With DFT (r2SCAN), we obtain for SiGe11 (space group P3m1) (+0.75% uniaxial strain along [11-20]) a calculated band gap of 0.00 eV.

Calculations on rhombohedral CaH3Hg (space group No. 161) with PET-MAD-S 1.6 (machine-learned potential) yield a formation energy of -0.09 eV per atom.

Calculations on triclinic CaCd2O4Zn (space group No. 1) with DFT (PBE) yield a density of 5.125 g/cm³, a mean distance to the nearest neighbour of 2.110 Å, a lattice constant a of 6.720 Å, a lattice constant b of 6.742 Å and a lattice constant c of 7.182 Å.

Calculations on orthorhombic ordered Nb0.5Ta0.5ZrSi2 (space group No. 47) with DFT (PBE) (remark: doubtful: it includes the strain energy of another functional's geometry) yield a formation energy of -0.41 eV per atom.

Measurements on Al (Fm-3m) find a shear modulus of 26.2 GPa (fcc), a Young's modulus of 69 GPa (wire), a C11 of 108.2 GPa (fcc, single crystal, 298 K) and a C12 of 60.41 GPa (single crystal, 300 K). With DFT (r2SCAN), we obtain for Al (space group Fm-3m) a density of states within about 0.2 eV of the Fermi level of 0.356 states/eV per atom, a mean Fermi velocity of 15.29 10⁵ m/s, a shear modulus (Hill average) of 44.50 GPa, a Young's modulus (Hill average) of 115.2 GPa, an elastic constant C11 of 144.9 GPa and an elastic constant C12 of 67.06 GPa.

With DFT (LDA), we obtain for SrMnTiSe4 (space group Imma) (remark: doubtful: it includes the strain energy of another functional's geometry) a formation energy of -0.98 eV per atom.

With r2SCAN+D4, we obtain for monoclinic BiSe (space group No. 14) (remark: doubtful: it relaxed to a cell whose proportions differ from the given one's by over 8%) a density of states within about 0.2 eV of the Fermi level of 0.094 states/eV per atom and an energy relative to the P-3m1 structure of 132.9 meV/atom.

Calculations on hexagonal HfN4NbTa2 (space group No. 187) (+1.2% biaxial strain parallel to (0001)) with DFT (PBEsol) yield a density of states within about 0.2 eV of the Fermi level of 0.210 states/eV per atom, an energy relative to the unstrained cell of 6.787 meV/atom and a mean in-plane stress, positive in tension of 8.482 GPa.